Calculated properties

## HfPd2 in Immm, orthorhombic, cell parameters taken from TaPd2
GGA-PBEsol results
electrical resistivity at 300 K: 14 uOhm cm

## TaZr2W3C3 in P3m1, trigonal
r²SCAN results
electrical resistivity at 300 K: 45 uOhm cm

## SrRu2As2 in I4/mmm, tetragonal
GGA-PBEsol results
electrical resistivity at 300 K: 38 uOhm cm

## Ta4Co3 in P6/mmm, hexagonal
r²SCAN results
electrical resistivity at 300 K: 36 uOhm cm

## Ti3Nb3Si4 in Amm2, orthorhombic
GGA-PBEsol results
electrical resistivity at 300 K: 27 uOhm cm

## Ta2NbIr in P42/mmc
GGA-PBEsol results
electrical resistivity at 300 K: 28 uOhm cm

## rutile-type ruthenium dioxide
GGA-PBEsol results
electrical resistivity at 300 K: 39 uOhm cm
experiment: resistivity = 28 μΩ cm (295 K)

## TiMo2Al2 in P4/mbm, tetragonal
r²SCAN results
remark: doubtful
electrical resistivity at 300 K: 76 uOhm cm

## CoPtSi4 in R-3m, rhombohedral
r²SCAN results
electrical resistivity at 300 K: 12 uOhm cm

## PdSn in P2_13, cubic
r²SCAN results
electrical resistivity at 300 K: 66 uOhm cm

## Mg2RhAu4 in I4/mmm, tetragonal
GGA-PBEsol results
electrical resistivity at 300 K: 13 uOhm cm

## Zr2WGe2Si4 in C222, orthorhombic
r²SCAN results
electrical resistivity at 300 K: 20 uOhm cm

## AgLaCu in P4/nmm, tetragonal, cell parameters taken from MgLaCu
r²SCAN results
electrical resistivity at 300 K: 44 uOhm cm

## Mg3Rh2Au in Cmmm, orthorhombic, cell parameters taken from Mg3Rh2Ni
GGA-PBEsol results
electrical resistivity at 300 K: 4 uOhm cm

## Nb3W5 in Cmmm, orthorhombic
r²SCAN results
electrical resistivity at 300 K: 4 uOhm cm

## Ag2ZnGa in I-4m2, tetragonal
GGA-PBEsol results
electrical resistivity at 300 K: 13 uOhm cm

## trinickel silicide in Pm-3m, cubic
GGA-PBEsol results
remark: doubtful
electrical resistivity at 300 K: 35 uOhm cm
experiment: resistivity = 90 μΩ cm (295 K, upper end of the range 80–90 quoted in a review's table)

## ZrInAl2 in P4/mmm, tetragonal
GGA-PBEsol results
electrical resistivity at 300 K: 15 uOhm cm

## Ti5Ir in P4/mmm
r²SCAN results
electrical resistivity at 300 K: 65 uOhm cm

## TaTiRu4Rh2 in P4/mmm, tetragonal
GGA-PBEsol results
electrical resistivity at 300 K: 15 uOhm cm

## Ca2NiP in Amm2, orthorhombic
GGA-PBEsol results
electrical resistivity at 300 K: 75 uOhm cm

## La2GaSi2 in Immm, orthorhombic
GGA-PBEsol results
electrical resistivity at 300 K: 69 uOhm cm

## ScZrIn6 in P4/mmm, tetragonal
GGA-PBEsol results
electrical resistivity at 300 K: 17 uOhm cm

## Ti2NbPt in Fm-3m, cubic
r²SCAN results
electrical resistivity at 300 K: 38 uOhm cm

## Pt5AgSi in P4/mmm
r²SCAN results
electrical resistivity at 300 K: 13 uOhm cm

## Sc3Sb2Te in P-3m1, trigonal
GGA-PBEsol results
electrical resistivity at 300 K: 23 uOhm cm

## Au5In in P-62m, hexagonal
GGA-PBEsol results
electrical resistivity at 300 K: 8 uOhm cm

## Zr2MoRu in Fm-3m, cubic
GGA-PBEsol results
electrical resistivity at 300 K: 11 uOhm cm

## Ti2InZn in P4/mmm, tetragonal
GGA-PBEsol results
electrical resistivity at 300 K: 32 uOhm cm

## LaCd2SnGe in I4mm
r²SCAN results
electrical resistivity at 300 K: 38 uOhm cm

## YTi2Ge2 in I4/mmm, tetragonal
r²SCAN results
electrical resistivity at 300 K: 28 uOhm cm

## ZrNiGe2 in P4/nmm, tetragonal
r²SCAN results
electrical resistivity at 300 K: 28 uOhm cm